DFT results

Compound  Symmetry  System  Method  Remark  Highest optical phonon frequency at Γ [1/cm]  lab value
Mg<sub>2</sub>Y<sub>2</sub>LuIn  No. 164  (0001) plane strained biaxially by -1.5%  PET-OMAD-S (machine-learned potential)  without LO-TO splitting  227  -
Nb2W3Ta4  P-3m1  -  r²SCAN  without LO-TO splitting  221  -
ZnTe  -  -  r²SCAN  without LO-TO splitting  176  highest zone-centre phonon 177 cm⁻¹ (zinc blende, single crystal, 300 K, off-resonance Raman)
Sr4CdHgAs4  Cm  +0.5% biaxial strain in the (001) plane  r²SCAN  without LO-TO splitting  175  -
Cu2InGaSe4  I-4  -  r²SCAN  without LO-TO splitting  309  -
Pb<sub>3</sub>Bi<sub>2</sub>Te<sub>6</sub>  No. 166  -  r²SCAN+rVV10  without LO-TO splitting  138  -
W<sub>4</sub>GaGe  No. 123  -  PBEsol  without LO-TO splitting  219  -
h-TiAl<sub>2</sub>  -  (100) plane strained biaxially by -1%  PBEsol  without LO-TO splitting  368  -
ordered Cd<sub>0.5</sub>Zn<sub>0.5</sub>Te  No. 25  -  Stillinger-Weber (force field)  without LO-TO splitting  268  -
AgIn<sub>3</sub>Sb<sub>2</sub>Te<sub>2</sub>  No. 115  (001) plane strained biaxially by +2%  GAM  without LO-TO splitting  156  -
ordered In<sub>0.75</sub>Ga<sub>0.25</sub>Se<sub>0.5</sub>S<sub>0.5</sub>  No. 8  under 1.5 GPa  PET-OMAD-S+D3(BJ) (machine-learned potential)  doubtful: it relaxed to a cell whose proportions differ from the given one's by over 8%; without LO-TO splitting  297  -
ordered Sr<sub>0.25</sub>Ca<sub>0.75</sub>S  No. 123  uniaxial strain ∥ [110]: -1.5%  r²SCAN  without LO-TO splitting  289  -